Calculated properties

At the MACE-MPA-0 (machine-learned potential) level, Mg4ZnO5 (R-3m) shows an enthalpy of formation of -2.55 eV atom⁻¹. According to HSE06 hybrid DFT, rhombohedral BaAgF<sub>6</sub> (R-3m) has a V/N of 15.1 Å³/atom. At the r²SCAN+D3(BJ) level, SnS2 (Fd-3m) shows a lowest optical phonon frequency at Γ (imaginary shown as negative) of 63.14 cm-1. According to MACE-MPA-0 (machine-learned potential), tetragonal Nb<sub>3</sub>HfCN<sub>3</sub> (P4mm) (remark: without LO-TO splitting) has a highest phonon wavenumber at q = 0 (without LO–TO splitting) of 540 cm-1. According to HSE06 hybrid DFT, tetragonal BaMg<sub>4</sub>Ga<sub>2</sub>Sn (P4/mmm) has a lowest optical phonon frequency at Γ (imaginary shown as negative) of 81.14 cm-1. According to SevenNet-0+D3(BJ) (machine-learned potential), hexagonal zinc telluride (P6<sub>4</sub>22) (under biaxial strain of +2.4% in the (11-20) plane, other dimensions fixed) has a lowest optical phonon frequency at Γ (imaginary shown as negative) of 37.38 cm-1. At the optB88-vdW level, tetragonal Mg<sub>3</sub>Ti<sub>2</sub>Ru (P4/mmm) (remark: doubtful: it includes the strain energy of another functional's geometry) shows an enthalpy of formation of -0.14 eV atom⁻¹. At the SCAN level, CsVN2 (Fd-3m) shows an enthalpy of formation of -0.98 eV atom⁻¹. According to DFT (PBEsol), tetragonal scheelite bismuth vanadate has a V/N of 12.6 Å³/atom. In the lab, BiVO4 (Pbcn) shows a volume of 13.51 Å³/atom (diffraction). At the MACE-MPA-0 (machine-learned potential) level, tetragonal Zr<sub>2</sub>Ti<sub>2</sub>PbAs (I4mm) shows a lowest optical phonon frequency at Γ (imaginary shown as negative) of 81.11 cm-1. At the r²SCAN+SOC level, orthorhombic LaPdGa (Imm2) shows a V/N of 22.0 Å³/atom. At the DFT (PBEsol) level, trigonal GaAl<sub>5</sub>PAs<sub>5</sub> (P3m1) shows a m<sub>h</sub>* (harmonic average over directions) of 0.254 m₀, a Voigt–Reuss–Hill shear modulus of 39.89 GPa, an E<sub>Hill</sub> of 101.5 GPa, a C11 of 133.0 GPa and a C12 of 51.19 GPa. According to HSE06 hybrid DFT, orthorhombic Pt<sub>2</sub>Ni<sub>2</sub>CuRu<sub>3</sub> (Fmmm) (under biaxial strain of +2% in the (001) plane, other dimensions fixed) has an electronic density of states near the Fermi level (within about 0.2 eV) of 0.824 states/eV per atom, an energy difference ΔE with respect to the unstrained lattice of 17.85 meV atom⁻¹ and a direction-averaged in-plane stress σ<sub>ip</sub> (positive for tension) of 10.45 GPa. According to r²SCAN-L, orthorhombic MgGeZn<sub>2</sub>O<sub>4</sub> (Pmm2) has a m<sub>h</sub>* (harmonic average over directions) of 1.651 m₀. At the optB86b-vdW level, FeIr2 (P-3m1) shows a total magnetic moment per atom of 0.79 μB per atom. According to DFT (PBEsol), tetragonal MgTi<sub>2</sub>Cu<sub>3</sub> (P4/mmm) has a V/N of 14.4 Å³/atom. According to DFT (PBEsol), monoclinic Li<sub>2</sub>ZnIn<sub>2</sub>Se<sub>4</sub>S (Cm) has a V/N of 24.3 Å³/atom. At the DFT (PBEsol) level, rhombohedral Zn<sub>3</sub>In<sub>2</sub>Se<sub>6</sub> (R3) shows a lattice parameter a of 6.933 Å, a c-axis lattice parameter of 19.79 Å, a D<sub>calc</sub> of 5.441 g/cm³, an avg. NN distance r<sub>NN</sub> of 2.465 Å and a Zn–neighbour distance averaged over the 4 closest atoms of 2.463 Å. At the SOGGA11 level, ZnHOF (R3m) (started as R3m) shows a lowest optical phonon frequency at Γ (imaginary shown as negative) of 149.3 cm-1. At the SevenNet-0 (machine-learned potential) level, trigonal TlIrTe<sub>2</sub> (P-3m1) shows an enthalpy of formation of -0.27 eV atom⁻¹. At the MACE-MPA-0 (machine-learned potential) level, Y4Co4InGa (C2/m) shows a transverse elastic wave velocity in the polycrystal of 2.407 km s⁻¹ and a θ<sub>D</sub> from the mean sound velocity of 298.8 K. At the rVV10 level, trigonal ZrPtSe<sub>2</sub>Te<sub>2</sub> (P3m1) (+1.5% strain along the [11-20] axis, no transverse cell relaxation) shows an electronic density of states near the Fermi level (within about 0.2 eV) of 0.234 states/eV per atom, an energy difference ΔE with respect to the unstrained lattice of 1.874 meV atom⁻¹ and a uniaxial tensile stress (negative in compression) of 1.530 GPa. At the DFT (PBEsol) level, tetragonal ZrTiIr<sub>6</sub> (P4/mmm) (remark: without LO-TO splitting) shows a highest phonon wavenumber at q = 0 (without LO–TO splitting) of 245 cm-1. According to DFT-LDA, tetragonal ZrNbSn (I4/mmm) (+1% equibiaxial strain in (110)) has a V/N of 20.7 Å³/atom. At the LDA (VWN) level, tetragonal NbCrN (P4/nmm) shows an electronic density of states near the Fermi level (within about 0.2 eV) of 0.378 states/eV per atom. At the PET-MAD-S 1.6 (machine-learned potential) level, trigonal Ca<sub>2</sub>Li<sub>3</sub> (P-3m1) shows a C44 of 14.53 GPa, a polycrystalline Poisson's ratio ν (Hill average) of 0.240, a longitudinal sound velocity v<sub>l</sub> (polycrystalline) of 4.817 km s⁻¹, a transverse elastic wave velocity in the polycrystal of 2.817 km s⁻¹ and a θ<sub>D</sub> from the mean sound velocity of 296.6 K. According to r2SCAN meta-GGA, orthorhombic Ta<sub>6</sub>Cd<sub>3</sub>Ag (Amm2) has a lowest optical phonon frequency at Γ (imaginary shown as negative) of 46.13 cm-1. At the r2SCAN meta-GGA level, trigonal B<sub>2</sub>NP (P3m1) (under 8 GPa pressure) (remark: without LO-TO splitting) shows a highest phonon wavenumber at q = 0 (without LO–TO splitting) of 1008 cm-1. According to DFT (PBEsol), orthorhombic Cu<sub>2</sub>SnTe<sub>3</sub> (Imm2) (-0.8% equibiaxial strain in (001)) has a lowest optical phonon frequency at Γ (imaginary shown as negative) of 45.39 cm-1. According to DFT (PBEsol), tetragonal Mg<sub>5</sub>CdZn<sub>2</sub>O<sub>8</sub> (P4/mmm) has a θ<sub>D</sub> from the mean sound velocity of 645.9 K. At the DFT-LDA level, SnZn4Se5 (I-4) shows a V/N of 24.1 Å³/atom. According to r2SCAN meta-GGA, monoclinic Sc<sub>2</sub>HfIr<sub>3</sub> (P2/m) has an electronic density of states near the Fermi level (within about 0.4 eV) of 0.366 states/eV per atom.